Simulation summary

Q: What does the Boltzmann equation for a metal (on r²SCAN's electron-phonon coupling, with PBEsol's spin-orbit correction) give for CHf$_2$In MAX phase?
A: The mean free path of electrons at 300 K in r2SCAN, with any correction for spin-orbit coupling is 16.1 nm, the phonon-limited resistivity at 300 K in r2SCAN, with any correction for spin-orbit coupling is 13.03 μΩ cm, the resistivity at 300 K of a square wire 8 nm wide in r2SCAN, with any correction for spin-orbit coupling is 18.6 μΩ cm, the Drude lifetime of the electrons at 300 K in r2SCAN, with any correction for spin-orbit coupling is 22.2 fs, the ratio of the highest to the lowest resistivity by direction is 5.90 and the phonon-limited resistivity at 300 K along the best direction is 9.42 μΩ cm.

Task: estimate the r²SCAN result for the Mn$_2$O$_7$Sc$_2$(331) surface (Fd$\bar{3}$m) (remark: may be polar).
Answer: surface energy 1.62 J/m²

Q: What does r²SCAN+U give for Ni3(PO4)(P2O7) (P21/c)?
A: The largest atomic moment is 1.73 μB, the magnetisation is 0.00 T and the lead of parallel spins over the best other order is -5 meV per magnetic atom.

Task: estimate the r²SCAN+rVV10 result for Ag$_3$InO$_8$P$_2$ (C2/m).
Answer: net moment 0.00 μB per atom

Task: estimate the DD-r²SCANH with spin-orbit coupling result for double perovskite La$_2$MgO$_6$Zr.
Answer: excess of the least direct gap over the band gap by DD-r2SCANH 0.00 eV

Q: What does HSE give for orthorhombic perovskite LaO$_3$Sc?
A: The volume is 13.2 Å³ per atom.
Experiment gives it a volume of 13.31 Å³/atom (diffraction).

Q: What does r²SCAN give for inverse trirutile Cr2WO6 (P42/mnm)?
A: The bulk modulus is 233 GPa.

Task: estimate the DD-r²SCANH with spin-orbit coupling result for O$_{10}$P$_2$Pb$_2$U (P$\bar{1}$).
Answer: calculated band gap 4.82 eV

Q: What does HSE give for Ag$_2$AsCuS$_4$ (I$\bar{4}$)?
A: The highest vibration at Γ, without the longitudinal shift, in HSE06 is 383 cm⁻¹, the strength of the strongest infrared line in HSE06 is 587 km/mol per formula unit, the strength per volume of all the infrared lines in HSE06 is 8.19 km/mol per Å³, the share of the strongest infrared line in the strength of all, in HSE06 is 42 % and the frequency of the strongest infrared line in HSE06 is 382 cm⁻¹.

Task: estimate the r²SCAN+U result for F$_2$O$_9$Pb$_2$Ti$_4$ (C2/m).
Answer: density 6.16 g/cm³ and energy above competing phases -2 meV/atom

Task: estimate the r²SCAN result for O$_7$Si$_2$V$_2$ (P$\bar{1}$).
Answer: volume 10.8 Å³ per atom

Task: estimate the DD-r²SCANH with spin-orbit coupling result for Ag$_2$Br$_2$Cl$_2$Zn (Pmn2$_1$).
Answer: excess of the least direct gap over the band gap by DD-r2SCANH 0.00 eV

Task: estimate the r²SCAN result for GaPdTm (Pnma).
Answer: phonon-limited resistivity at 300 K along the best direction in r2SCAN, with any correction for spin-orbit coupling 28.64 μΩ cm

Task: estimate the perturbation theory (r²SCAN) result for CaO$_6$V$_2$ (Pbcn).
Answer: electronic permittivity, as AMSET was given it 5.2

Task: estimate the r²SCAN result for the Na$_2$O$_4$PtZn(010) surface (P2/c).
Answer: surface energy 1.09 J/m²

Task: estimate the r²SCAN result for zinc-blende AlP.
Answer: density 2.34 g/cm³, energy above competing phases -587 meV/atom and cohesive energy 4.23 eV/atom
When it is measured, the density is 2.4 g/cm³ (cubic, 300 K) and the cohesive energy is 4.21 eV per atom (zincblende).

Q: What does r²SCAN give for CuK$_2$P (Cmcm)?
A: The electronic permittivity by r2SCAN is 5.71.

Q: What does r²SCAN give for the Co$_5$CrTi$_6$(100) surface (Cmmm)?
A: The work function is 4.31 eV.

Task: estimate the r²SCAN result for As$_2$Cu$_3$Sr (C2/m).
Answer: resistivity at 300 K 45.4 μΩ cm

Q: What does r²SCAN give for CdGeSr (Pnma)?
A: The volume is 25.6 Å³ per atom.

Task: estimate the r²SCAN result for beta-C$_2$O$_4$Rb$_2$.
Answer: bulk modulus 32 GPa

Q: What does r²SCAN+rVV10 give for S$_2$Se$_2$SiSr$_2$ (Ama2)?
A: The volume is 26.1 Å³ per atom.

Q: What does r²SCAN+rVV10 give for S$_6$Sc$_3$Y (P2$_1$/m)?
A: The energy of formation is -2.26 eV per atom.

Q: What does r²SCAN+rVV10 give for CaMoO$_6$Sr$_2$ (P2$_1$/c)?
A: The density is 4.95 g/cm³, the energy above competing phases is -25 meV/atom and the cohesive energy is 5.91 eV/atom.